{"compound": "PtZnSn", "space_group": "F-43m, #216", "method": "DFT-r2SCAN", "formation enthalpy [eV atom⁻¹]": -0.49}
{"compound": "ZrGa", "space_group": "I41/amd, #141", "method": "DFT-r2SCAN", "formation enthalpy [eV atom⁻¹]": -0.72}
{"compound": "K3TlI4", "space_group": "Pm-3m", "method": "r2SCAN+rVV10", "formation enthalpy [eV atom⁻¹]": -1.45}
{"compound": "Mg3AlP3", "space_group": "P21/c, #14", "method": "DFT-r2SCAN", "formation enthalpy [eV atom⁻¹]": -0.77}
{"compound": "CsSbF6", "space_group": "R-3, #148", "method": "DFT-r2SCAN", "formation enthalpy [eV atom⁻¹]": -2.80}
{"compound": "AgMg2InTe4", "space_group": "I-42m, #121", "method": "DFT-r2SCAN", "formation enthalpy [eV atom⁻¹]": -0.71}
{"compound": "Na2MgSn", "space_group": "P63/mmc, #194", "method": "r2SCAN+rVV10", "formation enthalpy [eV atom⁻¹]": -0.28}
{"compound": "Th3Al6H", "space_group": "P3m1, #156", "method": "DFT-r2SCAN", "formation enthalpy [eV atom⁻¹]": -0.46}
{"compound": "NbGeB", "space_group": "Cmcm", "method": "r2SCAN+rVV10", "formation enthalpy [eV atom⁻¹]": -0.47}
{"compound": "Tl2S", "space_group": "P-3m1, #164", "method": "r2SCAN+rVV10", "formation enthalpy [eV atom⁻¹]": -0.40, "expt.": "Tl2S (R-3): formation enthalpy = -0.335 eV/atom (298 K)"}
{"compound": "KSrYF6", "space_group": "Imm2, #44", "method": "DFT-r2SCAN", "formation enthalpy [eV atom⁻¹]": -4.07}
{"compound": "Pd5CdP", "space_group": "P4/mmm, #123", "method": "DFT-r2SCAN", "formation enthalpy [eV atom⁻¹]": -0.49}
{"compound": "Ba(BrO3)2·H2O", "space_group": "C2/c, #15", "method": "DFT-r2SCAN", "formation enthalpy [eV atom⁻¹]": -0.83, "expt.": "formation enthalpy = -243.84 kcal/mol for Ba(BrO3)2(H2O) (298 K)"}
{"compound": "ZrSiS", "space_group": "P4/nmm, #129", "method": "DFT-r2SCAN", "formation enthalpy [eV atom⁻¹]": -1.36}
{"compound": "CsTaSe3", "space_group": "Cmc21, #36", "method": "DFT-r2SCAN", "formation enthalpy [eV atom⁻¹]": -1.18}
{"compound": "Th2Ru2Al", "space_group": "C2/c, #15", "method": "BEEF-vdW", "formation enthalpy [eV atom⁻¹]": -0.58}
{"compound": "Ir2Sb", "space_group": "Fd-3m", "method": "DFT-PBE", "formation enthalpy [eV atom⁻¹]": 0.45}
{"compound": "CsCu2I3", "space_group": "Cmcm", "method": "r2SCAN+rVV10", "formation enthalpy [eV atom⁻¹]": -0.73}
{"compound": "CrB-type LaGa", "method": "r2SCAN+rVV10", "formation enthalpy [eV atom⁻¹]": -0.69}
{"compound": "LiPaO3", "space_group": "R-3m", "method": "r2SCAN+rVV10", "formation enthalpy [eV atom⁻¹]": -3.43}
{"compound": "C54 TiGe2", "space_group": "Fddd, #70", "method": "DFT-r2SCAN", "formation enthalpy [eV atom⁻¹]": -0.39}
{"compound": "Pt2InSn", "space_group": "P-6m2, #187", "method": "DFT-PBEsol", "formation enthalpy [eV atom⁻¹]": -0.55}
{"compound": "LiSi11BO24", "space_group": "P1, #1", "method": "DFT-r2SCAN", "formation enthalpy [eV atom⁻¹]": -2.92}
{"compound": "CdP2O6", "space_group": "I-4", "method": "DFT-r2SCAN", "formation enthalpy [eV atom⁻¹]": -2.10}
{"compound": "SrPbTi2O6", "space_group": "R3", "method": "DFT-r2SCAN", "formation enthalpy [eV atom⁻¹]": -2.99}
{"compound": "LiCaPtSn", "space_group": "F-43m, #216", "method": "DFT-r2SCAN", "formation enthalpy [eV atom⁻¹]": -0.76}
{"compound": "MgZnO2", "space_group": "R-3m", "method": "DFT-r2SCAN", "formation enthalpy [eV atom⁻¹]": -2.25}
{"compound": "Heusler Ni2MnAl", "method": "DFT-r2SCAN", "formation enthalpy [eV atom⁻¹]": -0.50, "expt.": "Ni2MnAl (alloy, Pm-3m): formation enthalpy = -128 kJ/mol (high-temperature direct reaction calorimetry)"}
{"compound": "BaMn2Al9", "space_group": "P6/mmm, #191", "method": "DFT-r2SCAN", "formation enthalpy [eV atom⁻¹]": -0.22}
{"compound": "GeOF2", "space_group": "Cmcm, #63", "method": "r2SCAN+rVV10", "formation enthalpy [eV atom⁻¹]": -2.30}
{"compound": "Sr4CuGaSi2", "space_group": "Amm2, #38", "method": "r2SCAN+rVV10", "formation enthalpy [eV atom⁻¹]": -0.41}
{"compound": "spinel ZnCo2O4", "method": "DFT-r2SCAN", "formation enthalpy [eV atom⁻¹]": -1.50}